Calculated properties

According to DFT (PBE), TiVSi4 [Amm2] (+1.2% biaxial strain in the (001) plane) has an electronic DOS in a window of about ±0.2 eV centered on the Fermi energy of 0.515 states/eV per atom.
According to PET-OMat-S (machine-learned potential), AgCo [Cmmm, #65] has a lowest Γ-point phonon frequency excluding acoustic modes (imaginary reported as negative) of -58.86 1/cm.
According to GW (G0W0 from PBEsol), rock-salt CaO (biaxial ε_∥ = +2%, (001) plane) has a computed bandgap of 5.85 eV. As measured, unstrained CaO (Fm-3m) has a band gap of 7.0 eV.
According to DFT (PBEsol), SnFe3 [Fm-3m, #225] has a D_calc of 9.191 g/cc, a mean nearest-neighbor separation of 2.561 Å, an a of 5.914 Å and an average distance from the Sn site to its 8 nearest neighbors of 2.561 Å.
According to r2SCAN meta-GGA, SnSi3O8 [P2/m] (P2/m order) has an average volume per atom of 8.8 Å^3/atom.
At the DFT (PBEsol) level, ordered InAs0.75Sb0.25 [Amm2, #38] (biaxial ε_∥ = -4.5%, (001) plane) shows an average volume per atom of 28.5 Å^3/atom.
According to r2SCAN meta-GGA, TlI [Fm-3m] has a bulk modulus of 16 GPa. In experiments on TlI (Cmcm), the bulk modulus is 17.1 GPa.
According to HSE06 hybrid DFT, ZnHgSeTe [R3m, #160] (with the lattice vectors of CdZnSeTe) has a computed bandgap of 0.67 eV.
At the DFT (PBE) level, SnTi2Pb3O9 [Pm, #6] shows an average volume per atom of 14.6 Å^3/atom.
According to DFT-LDA, Al4TeSeS2 [P3m1, #156] (at p = 6 GPa) has an average volume per atom of 20.9 Å^3/atom.
According to PET-OMAD-S (machine-learned potential), hcp Ru [P63/mmc] (+0.75% biaxial strain in the (10-10) plane) has an average volume per atom of 13.4 Å^3/atom. In the lab, unstrained Ru (P63/mmc) shows a volume of 13.57 Å³/atom (diffraction).
At the DFT (PBEsol) level, SnHfO4 [Cmmm, #65] (uniaxial strain ∥ [100]: -2.4%) shows a lowest Γ-point phonon frequency excluding acoustic modes (imaginary reported as negative) of 103.4 1/cm.
According to DFT (PBE), ordered Sn0.5Ge0.25Si0.25 [P3m1, #156] (uniaxial strain ∥ [0001]: +1%) has an average volume per atom of 29.0 Å^3/atom.
According to Stillinger-Weber (force field), a freestanding sheet of ordered W0.5Mo0.5Te2 (in-plane ε_xx = ε_yy = +1.6%) (remark: without LO-TO splitting) has a highest optical phonon frequency at Γ of 316 1/cm.
According to SevenNet-l3i5 (machine-learned potential), PbTaSe2 [P-6m2, #187] (uniaxial strain ∥ [11-20]: -2%) (remark: without LO-TO splitting) has a highest optical phonon frequency at Γ of 254 1/cm.
According to DFT-LDA, CuPt-ordered In0.5Ga0.5As (biaxial ε_∥ = +1.2%, (0001) plane) has a strain energy of 3.019 meV/atom and an avg. in-plane stress (+ = tension) of 1.570 GPa.
At the WC level, L10 FeNi [P4/mmm, #123] shows an electronic DOS in a window of about ±0.2 eV centered on the Fermi energy of 0.641 states/eV per atom, a ⟨v_F⟩ of 4.518 10⁵ m/s, a DOS spin polarization near E_F of -40.57 % and a largest local magnetic moment (spin contribution) of 2.652 μ_B. In the lab, FeNi (alloy, Fm-3m) shows an ordered moment of 2.6 μB (for Fe, neutron diffuse scattering).
According to DFT (PBEsol), PbZrBa2O6 [Fm-3m, #225] has an enthalpy of formation of -2.59 eV atom⁻¹.
At the DFT (PBE) level, AlCu2Ru [F-43m, #216] shows a bulk modulus of 167 GPa.
According to DFT (PBEsol), GaInAl2O6 [P-3m1, #164] (biaxial ε_∥ = +1.6%, (0001) plane) has a computed bandgap of 2.19 eV.
At the optB88-vdW level, TaSTe [P-6m2, #187] shows a computed bandgap of 0.00 eV.
At the MACE-MPA-0 (machine-learned potential) level, GeSi2C3 [P3m1, #156] shows a c44 of 118.9 GPa.
At the rev-vdW-DF2 level, TiGe [R-3m, #166] shows an average volume per atom of 18.6 Å^3/atom.
According to DFT-LDA, a freestanding sheet of ordered Sn0.5Ge0.5Te (remark: doubtful) has an ionization energy of 4.09 eV.
According to MACE-MPA-0 (machine-learned potential), ordered Ta0.5Nb0.5W [P2/m, #10] (uniaxial strain ∥ [010]: +1.5%) has a strain energy of 2.795 meV/atom and a σ (uniaxial, tension positive) of 3.564 GPa.
According to DFT (PBE), Sb2S2Te [I4/mmm, #139] (at p = 1 GPa) has an a of 4.500 Å, a lattice constant c of 12.54 Å, a D_calc of 5.690 g/cc, a mean nearest-neighbor separation of 2.857 Å, a minimum distance from Te to its nearest neighbors of 3.608 Å and a longest center-to-vertex distance in the Te coordination polyhedron of 3.860 Å.
At the DFT (PBEsol) level, Ag3Li [P63/mmc, #194] (biaxial ε_∥ = +2%, (0001) plane) shows a DOS at the Fermi level of 0.311 states/eV per atom, a strain energy of 4.713 meV/atom and an avg. in-plane stress (+ = tension) of 2.406 GPa.
At the r²SCAN+D4 level, wurtzite BN (uniaxial strain ∥ [11-20]: +3%) shows a computed bandgap of 5.72 eV. Measurements on unstrained BN (h-BN, P63/mmc) find a band gap of 5.97 eV (approximate).
At the DFT (PBEsol) level, Ni2Co3Si10 [R-3m, #166] (uniaxial strain ∥ [1-100]: -3%) shows an average volume per atom of 12.5 Å^3/atom.
According to SevenNet-l3i5 (machine-learned potential), TaScBa2O6 [P4/mmm, #123] has an isotropic shear modulus μ (Hill approximation) of 87.93 GPa, a Hill-averaged Young's modulus of 218.3 GPa, a c11 of 289.0 GPa, a c12 of 86.76 GPa, a c13 of 76.71 GPa and a c33 of 220.1 GPa.
According to r2SCAN meta-GGA, AlNiSr2O5 [Ima2, #46] has a largest local magnetic moment (spin contribution) of 1.250 μ_B.
According to PET-OMat-S (machine-learned potential), CoPtGeSi [Pm, #6] has an isotropic shear modulus μ (Hill approximation) of 70.60 GPa, a Hill-averaged Young's modulus of 185.1 GPa, a Poisson's ratio from the Hill-averaged bulk and shear moduli of 0.311, a longitudinal wave velocity of the polycrystalline aggregate of 4.985 km/s, a transverse sound velocity v_t of the polycrystalline aggregate of 2.610 km/s and a Debye temperature from elastic constants of 358.9 K.